Within DFT (LDA), CuLa₂O₆Pd in R-3 is found to have a calculated energy band gap of 0.00 eV. Within DFT-r2SCAN, Mg₂Pd₃Pt in Cmmm (+0.75% biaxial strain in the (001) plane) is found to have a mean density of states in a window of roughly ±0.2 eV centred on E_F of 0.404 states/eV per atom, a strain energy E_s of 0.474 meV/atom and an average in-plane stress (σ_xx + σ_yy)/2 (tensile > 0) of 0.731 GPa. Within TPSS, ordered Mg₀.₂₅Cd₀.₇₅O in Pmmm is found to have a mean density of states in a window of roughly ±0.2 eV centred on E_F of 0.083 states/eV per atom. Au₂Mo₂O₇ in P-1 was studied in SevenNet-0 (machine-learned potential), where its bulk modulus K equals 29 GPa. Within SOGGA11, Sr4AgAu2Bi in R-3m (remark: doubtful: it includes the strain energy of another functional's geometry) is found to have an E_f of -0.55 eV/atom. Within AM05, Ba2NbMoO6 in Fm-3m (remark: not the ground state) is found to have a net magnetic moment μ of 0.00 μB/atom. A sheet of Cd2SeTe was studied in DFT (LDA), where its WF equals 4.88 eV. Ge₂HfRu₄Si₂Zr₂ in Immm was studied in PBEsol+DMFT, where its calculated energy band gap equals 0.00 eV. Cu2Sb-type AlGeMn in P4/nmm (+1% uniaxial strain along [100], other dimensions held) was studied in DFT-PBEsol, where its mean NN distance equals 2.508 Å, its d_min(Ge–first shell) equals 2.499 Å and its distance from germanium to the furthest atom in its first coordination sphere equals 2.737 Å. α-CF₄ (at 1 GPa) was studied in DFT (LDA), where its volume per atom equals 10.4 Å³/atom. As measured, CF4 (C2/c) at ambient pressure has a volume of 13.32 Å³/atom (diffraction). bismuthinite (Bi₂S₃) in Pnma (+1.5% biaxial strain in the (100) plane) was studied in rev-vdW-DF2, where its volume per atom equals 25.4 Å³/atom. In experiments on unstrained Bi2S3 (Pnma), the volume is 25.11 Å³/atom (diffraction). Within MACE-MPA-0 (machine-learned potential), RhPt5Al4 in P4/mmm is found to have a G_VRH of 63.61 GPa, a polycrystalline Young's modulus (Hill) of 173.6 GPa, a C11 of 291.6 GPa, a C12 of 157.9 GPa, a C13 of 186.7 GPa and a C33 of 280.4 GPa. Au₃Cd in I4/mmm (on the lattice of Au3In) was studied in BEEF-vdW, where its mean density of states in a window of roughly ±0.2 eV centred on E_F equals 0.300 states/eV per atom and its average electron speed at the Fermi level equals 13.44 10⁵ m/s. CoGe₂Ni₃ in P3m1 was studied in DFT-PBEsol, where its volume per atom equals 11.4 Å³/atom. Within DFT-r2SCAN, Sn7Se5Te2 in R-3m (+1.12% shear strain between [0001] and [1-100]) is found to have a mean NN distance of 3.039 Å, a d_min(Te–first shell) of 3.145 Å and a distance from tellurium to the furthest atom in its first coordination sphere of 3.168 Å. antiperovskite AlCLu₃ in Pm-3m was studied in DFT-r2SCAN, where its ρ equals 8.857 g/cm³, its mean NN distance equals 2.560 Å, its a-axis lattice constant equals 4.729 Å and its mean bond length between the Al site and its 12 nearest neighbours equals 3.344 Å. Within DFT (LDA), NiPt in Pmmn (+2% uniaxial strain along [001]) is found to have a volume per atom of 12.6 Å³/atom. C₂F₄ in P2₁/c (at 4 GPa) was studied in BLYP+D3(BJ), where its volume per atom equals 10.5 Å³/atom. Within GAM, ordered Cd₀.₈Hg₀.₂Se₀.₄Te₀.₆ in R3m (at 1 GPa) is found to have a volume per atom of 34.8 Å³/atom. Within TASK, O₈Pb₅Sr₃ in I4mm is found to have an effective mass of electrons of 0.84 m0. Within PET-OMat-S (machine-learned potential), CuFeSb in P4/nmm is found to have a bulk modulus K of 92 GPa. Within PET-MAD-S 1.6 (machine-learned potential), S₃TeTi₅ in Cm (remark: without LO-TO splitting) is found to have an ω_max(Γ) of 370 cm⁻¹. Within DFT-r2SCAN, CdIrNiGa in F-43m is found to have a mean density of states in a window of roughly ±0.2 eV centred on E_F of 0.490 states/eV per atom, an average electron speed at the Fermi level of 5.090 10⁵ m/s, a C11 of 170.0 GPa, a C12 of 185.1 GPa and a C44 of 40.33 GPa. Ca4Hf3RuO12 in P4/mmm was studied in DFT-r2SCAN, where its E_f equals -3.17 eV/atom.